Simulation summary

As measured, Ir (Fm-3m) has a C44 of 256 GPa (single crystal, 300 K).
Q: What does SCAN give for fcc Ir in Fm-3m?
A: The elastic constant C44 is 295.4 GPa.

Task: estimate the GFN1-xTB (tight binding) result for In2PAs in P3m1.
Answer: elastic constant C44 14.96 GPa, Poisson's ratio (Hill average) 0.358, Vickers hardness (empirical estimate) 2.876 GPa, longitudinal speed of sound in a polycrystal 4.101 km/s, transverse speed of sound in a polycrystal 1.930 km/s and elastic Debye temperature 214.9 K